We ran r²SCAN+U+rVV10 on cubic nickel oxide and found that its magnetization M is 0.00 μB per atom.
We ran r²SCAN, without spin-orbit coupling, over all directions on Ag<sub>8</sub>Cd<sub>16</sub>Al<sub>7</sub>SbS<sub>32</sub> (space group I-42m) and found that its electron effective mass is 0.27 mₑ.
When a (2 0 -1) slab of Y<sub>2</sub>GeO<sub>5</sub> (yttrium oxyorthogermanate) (space group C2/c) is calculated with r2SCAN, the surface formation energy is 1.03 J m-2.
When NiAs-type platinum monobismuthide (space group P6<sub>3</sub>/mmc) is calculated with r²SCAN+rVV10, the enthalpy of formation is -0.27 eV atom⁻¹.
We ran r2SCAN on ScCd<sub>3</sub>(21-30) (space group P6<sub>3</sub>/mmc) and found that its surface formation energy is 0.94 J m-2.
We ran r²SCAN+rVV10 on chalcopyrite MgSnAs<sub>2</sub> (space group I-42d) and found that its calculated VBM–CBM gap is 1.00 eV.
We ran r²SCAN+rVV10 on NbWS4 (space group Pmmn) and found that its magnetization M is 0.00 μB per atom.
We ran r2SCAN on Ag2HgSiSeS3 (space group Pc) and found that its G is 15 GPa and its Young modulus is 40 GPa.
When a (0001) slab of BaTa<sub>2</sub>O<sub>6</sub> (barium metatantalate) (space group P-31m) is calculated with r2SCAN, the surface formation energy is 0.72 J m-2.
When Ca4PtCu3 (space group Pmm2) is calculated with r2SCAN, the G is 24 GPa and the Young modulus is 60 GPa.
When ordered In<sub>0.125</sub>Al<sub>0.875</sub>N(0 2 3) (space group Cm) is calculated with r2SCAN, the surface formation energy is 2.24 J m-2.
We ran HSE06 on YTi<sub>4</sub>N<sub>6</sub> (space group Cmcm) and found that its calculated VBM–CBM gap is 0.00 eV.
We ran r²SCAN+rVV10 on Sc4GaS6 (space group Cmcm) and found that its calculated VBM–CBM gap is 0.00 eV.
When weberite-type calcium pyroantimonate is calculated with HSE06, the magnetization M is 0.00 μB per atom.
In experiments on LaCu3Cr4O12 (Im-3), the ordered moment is 1.6 μB (for Cr, 5 K, neutron powder diffraction). We ran r²SCAN+U on quadruple perovskite LaCu<sub>3</sub>Cr<sub>4</sub>O<sub>12</sub> and found that its largest atomic magnetic moment is 2.24 Bohr magnetons, its saturation magnetization is 0.00 T and its min(E<sub>non</sub>-FM) − E<sub>FM</sub> is -111 meV per magnetic atom.
When Sc<sub>2</sub>GeS (space group I4<sub>1</sub>/amd) is calculated with r²SCAN+rVV10, the magnetization M is 0.00 μB per atom.
We ran r2SCAN on ReCu<sub>72</sub>Si<sub>23</sub> (space group P-6m2) (spin-restricted) and found that its density ρ is 8.01 g/cm3, its cohesive energy is 4.14 eV atom⁻¹ and its density of states at the Fermi energy is 0.296 per eV per atom.
We ran r2SCAN on Ti<sub>4</sub>WIr<sub>3</sub>(0 0 1) (space group I4/mmm) and found that its vacuum work function is 4.16 eV.
When Cu<sub>2</sub>CdSiTeSe<sub>3</sub> (space group Cm) is calculated with r2SCAN, the r2SCAN high-frequency relative permittivity is 9.08.
We ran r2SCAN on α-copper pyroarsenate(1 1 0) and found that its surface formation energy is 0.54 J m-2.
When a F interstitial in zinc-blende magnesium telluride is calculated with the study of a defect in DD-RSH-CAM (with r²SCAN+rVV10's lattice and size correction), the depth of the defect donor level below the conduction band edge (DD-RSH-CAM functional) is 3.03 eV, the DD-RSH-CAM acceptor transition level of the defect relative to the valence band maximum is 1.00 eV and the DD-RSH-CAM depth of the defect's deepest level from the nearer band edge is 1.00 eV.
When interstitial Ne in YTa3N6 (space group P21/m) is calculated with r2SCAN, the ΔV on adding one Ne atom is 24.5 Å^3 and the net cell magnetic moment change ΔM for one added Ne atom is 0.00 Bohr magnetons.
When LaAg<sub>2</sub>Al<sub>2</sub>(1 1 2) (space group P4/nmm) is calculated with r2SCAN, the vacuum work function is 3.71 eV.
We ran a fit to the RPA's screening (on r²SCAN's bands) on AsTeS<sub>2</sub> (space group P1) and found that its screening parameter μ is 1.12 Å⁻¹.